Task: estimate the BEEF-vdW result for Ag$_{4}$LiI$_{5}$ in R$\bar{3}$m, #166.
Answer: calculated electronic band gap 1.32 eV

Task: estimate the rMGGAC result for Al2SSe2 in C2/m.
Answer: calculated electronic band gap 2.79 eV

Task: estimate the DD-PBE0 result for Li$_{2}$AlGaI$_{8}$ in C2, #5.
Answer: calculated electronic band gap 4.88 eV

Task: estimate the HSE result for K3NaMoWO8 in P3m1.
Answer: calculated electronic band gap 6.13 eV

Task: estimate the HSE result for NbFe$_{2}$In in Fm$\bar{3}$m, #225 (+2% (110) biaxial strain, out-of-plane dimension fixed).
Answer: calculated electronic band gap 1.27 eV

Q: What does HISS give for Al$_{3}$GaTe$_{4}$ in Pm$\bar{3}$m, #221?
A: The calculated electronic band gap is 0.00 eV.

Q: What does r2SCAN+D3(BJ) give for orthorhombic SiS2 in Ibam?
A: The calculated electronic band gap is 3.14 eV.

Q: What does DD-r2SCANH give for wurtzite zinc sulfide in P6$_{3}$mc, #186 (applied [0001]–[11$\bar{2}$0] shear of +6.75%)?
A: The calculated electronic band gap is 3.76 eV.
Measurements on unstrained ZnS (P63mc) find a band gap of 3.87 eV.

Q: What does r2SCAN+rVV10 give for SnZnTe$_{2}$ in P3m1, #156?
A: The calculated electronic band gap is 0.30 eV.

Q: What does GGA-PBEsol give for ScHfMo4 in F-43m (at 5 GPa)?
A: The calculated electronic band gap is 0.00 eV.

Q: What does WC give for YZnAsO in P4/nmm (on the lattice of YZnPO)?
A: The calculated electronic band gap is 1.17 eV.
As measured, unstrained YZnAsO (P4/nmm) has a band gap of 1.9 eV (optical).

Task: estimate the GGA-PBEsol result for Cs$_{2}$AgRhH$_{6}$ in P$\bar{3}$m1, #164.
Answer: calculated electronic band gap 2.54 eV

Task: estimate the GW (G₀W₀@r2SCAN) result for LaAlIn2O6 in R-3.
Answer: calculated electronic band gap 4.34 eV

Task: estimate the GGA-PBEsol result for In$_{2}$Al$_{5}$P$_{3}$As$_{4}$ in R3m, #160.
Answer: calculated electronic band gap 0.75 eV

Task: estimate the DD-r2SCANH result for InBr2Cl in P1.
Answer: calculated electronic band gap 5.16 eV

Q: What does DD-r2SCANH give for Mg$_{5}$HgO$_{6}$ in P$\bar{3}$m1, #164?
A: The calculated electronic band gap is 3.69 eV.

Task: estimate the r²SCAN result for MoRh$_{5}$ in P$\bar{6}$2m, #189 (cell parameters taken from MoPd$_{5}$).
Answer: calculated electronic band gap 0.00 eV

Task: estimate the HISS result for NaAg3ZrSe4 in P-43m.
Answer: calculated electronic band gap 2.47 eV

Q: What does B3LYP give for indium phosphide in Cmc2$_{1}$, #36?
A: The calculated electronic band gap is 1.59 eV.
Experiment gives InP (phase not stated) a band gap of 1.35 eV (direct, approximate).

Q: What does HSE06+D3(BJ) give for 1T-palladium diselenide (at p = 1 GPa)?
A: The calculated electronic band gap is 0.00 eV.
In the lab, PdSe2 (orthorhombic, Pbca) shows a band gap of 0.4 eV (polycrystal, thermal gap, p-type).

Q: What does r2SCAN+rVV10 give for titanium diselenide in P6$_{3}$mc, #186?
A: The calculated electronic band gap is 0.00 eV.
As measured, TiSe2 (1T, normal (undistorted) phase, P-3m1) has a band gap of 0.08 eV (single crystal, ARPES).

Task: estimate the rVV10 result for sulfur trioxide in P2$_{1}$/c, #14.
Answer: calculated electronic band gap 4.74 eV

Q: What does HSE06+D3(BJ) give for AuO$_{2}$F$_{6}$ in P$\bar{1}$, #2 (at p = 1 GPa)?
A: The calculated electronic band gap is 2.10 eV.

Task: estimate the HSE result for dipotassium disulfide in Immm, #71.
Answer: calculated electronic band gap 2.72 eV

Q: What does HSE give for PdZn2 in P4/mmm?
A: The calculated electronic band gap is 0.00 eV.

Q: What does GW (G₀W₀@HSE06) give for CdCN2 in R-3m (+1% biaxial strain in the (0001) plane)?
A: The calculated electronic band gap is 4.16 eV.

Q: What does PBEsol+SOC give for dimanganese nitride in Pnnm, #58?
A: The calculated electronic band gap is 0.00 eV.

Task: estimate the HSE result for Mg$_{5}$S$_{4}$Te in I$\bar{4}$m2, #119.
Answer: calculated electronic band gap 2.52 eV

Task: estimate the r²SCAN result for AlSi5Mo2Ru4 in I4/mmm.
Answer: calculated electronic band gap 0.00 eV

Task: estimate the DFT-LDA result for La$_{2}$NiPdMn$_{2}$Ge$_{4}$ in C222, #21.
Answer: calculated electronic band gap 0.00 eV

Q: What does HSE give for Li$_{2}$ClBr in P$\bar{4}$m2, #115?
A: The calculated electronic band gap is 6.42 eV.

Task: estimate the AM05 result for Sr₂AgCuAs₂ in P6̄m2.
Answer: calculated electronic band gap 0.00 eV